Computed values

* SrAl<sub>2</sub>ZrO<sub>6</sub> (P4/mmm): SevenNet-l3i5 (machine-learned potential) bulk modulus 188 GPa
* SiTi (Fm-3m), -1.5% biaxial strain in the (001) plane, other dimensions held: DFT-LDA theoretical band gap 0.00 eV [measured: unstrained SiTi (Pnma): band gap = 0 eV (metallic, no gap)]
* artroeite (H<sub>2</sub>PbAlO<sub>2</sub>F<sub>3</sub>), +2.4% biaxial strain in the (001) plane: GGA-PBE volume 11.9 Å³ per atom [measured: unstrained H2PbAlO2F3 (P-1): volume = 11.03 Å³/atom (diffraction)]
* Ti<sub>6</sub>Ni<sub>7</sub>Ga<sub>16</sub> (Fm-3m), at 1.5 GPa: GGA-PBEsol density of states within about 0.4 eV of the Fermi level 0.433 states/eV per atom
* ordered Hf<sub>0.5</sub>Zr<sub>0.5</sub>O<sub>2</sub> (Pmmn): vdW-DF2 (remark: doubtful) hole mass (harmonic mean over directions) 1.259 m_e
* AlAs2CaLi (#47): PBE+D4 volume 25.9 Å³ per atom
* boron nitride (P-6m2), -1.6% biaxial strain in the (0001) plane: GFN1-xTB (tight binding) energy relative to the unstrained cell 16.68 meV/atom, mean in-plane stress, positive in tension -18.74 GPa
* Y<sub>2</sub>AlBN<sub>4</sub> (Cm), at 2.5 GPa: GLLB-SC theoretical smallest direct gap 4.159 eV
* HfTaSi<sub>4</sub> (F222): DFT-LDA density 8.868 g/cm³, mean distance to the nearest neighbour 2.560 Å, lattice constant a 4.875 Å, lattice constant b 8.369 Å, lattice constant c 8.661 Å, mean distance from the Hf site to its 14 nearest neighbours 2.874 Å
* Sr2HfPbO6 (P4/m): MACE-MPA-0 (machine-learned potential) volume 14.6 Å³ per atom
* GaAl3P2Sb2 (P-4m2): SevenNet-l3i5 (machine-learned potential) volume 24.9 Å³ per atom
* InGaAl2O6 (#146): DFT-LDA elastic constant C13 122.4 GPa, elastic constant C33 356.3 GPa, elastic constant C44 90.98 GPa, Poisson's ratio (Hill average) 0.291, longitudinal speed of sound in a polycrystal 7.887 km/s, transverse speed of sound in a polycrystal 4.278 km/s
* VSnSe<sub>4</sub> (P-3m1), +1.5% uniaxial strain along [11-20]: HSE net magnetic moment 0.17 μB per atom
* zinc-blende manganese antimonide: GGA-PBEsol density of states within about 0.4 eV of the Fermi level 0.624 states/eV per atom, spin polarisation near the Fermi level 19.12 %, largest spin moment on one atom 3.814 μB, energy relative to the P63/mmc structure 597.7 meV/atom [measured: MnSb (NiAs type, P63/mmc): ordered moment = 3.3 μB (powder, for Mn, 293 K, magnetic form factor extrapolated to zero scattering vector, neutron diffraction)]
* TiWCN (R3m): revPBE density of states within about 0.2 eV of the Fermi level 0.339 states/eV per atom, mean Fermi velocity 6.160 10⁵ m/s
* ordered CdTe<sub>0.5</sub>Se<sub>0.5</sub> (P-4m2), -4.5% biaxial strain in the (001) plane: PBEsol+D3(BJ) (remark: without LO-TO splitting) highest zone-center phonon frequency 194 cm⁻¹
* ordered HgS<sub>0.5</sub>Te<sub>0.5</sub> (P3m1): PET-OMat-S+D3(BJ) (machine-learned potential) shear modulus (Hill average) 8.91 GPa, Young's modulus (Hill average) 25.05 GPa, elastic constant C11 57.69 GPa, elastic constant C12 37.12 GPa, elastic constant C13 35.30 GPa, elastic constant C33 68.44 GPa
* Bi2Te3-type indium(III) telluride: PBE+D3(BJ) volume 30.0 Å³ per atom [measured: In2Te3 (F-43m): volume = 35.18 Å³/atom (diffraction)]
* Y2GeSiO7 (Cm), +0.5% biaxial strain in the (010) plane: HSE06@PBE theoretical band gap 6.14 eV
* nickel oxide (R-3m), -2.4% uniaxial strain along [0001]: GGA-PBEsol hole mass (harmonic mean over directions) 0.856 m_e, largest spin moment on one atom 1.261 μB, energy relative to the unstrained cell 2.402 meV/atom, uniaxial stress, positive in tension -3.523 GPa [measured: unstrained NiO (rhombohedral, R-3m): ordered moment = 2 μB (for Ni, neutron diffraction); unstrained NiO (rocksalt, Fm-3m): hole mass = 6 m_e]
* Mg2CdZnO4 (Pm), -1% biaxial strain in the (001) plane: SevenNet-l3i5 (machine-learned potential) energy relative to the unstrained cell 1.207 meV/atom, mean in-plane stress, positive in tension -1.439 GPa
* Ga8P3As5 (R3m): GGA-PBEsol density 4.909 g/cm³, mean distance to the nearest neighbour 2.397 Å, lattice constant a 3.943 Å, lattice constant c 77.26 Å, mean distance from the Ga site to its 4 nearest neighbours 2.415 Å
* antifluorite Be<sub>2</sub>Si: PW91 density of states within about 0.2 eV of the Fermi level 0.136 states/eV per atom
* Rb<sub>4</sub>PtPd (R-3m): PET-OMat-S (machine-learned potential) volume 44.0 Å³ per atom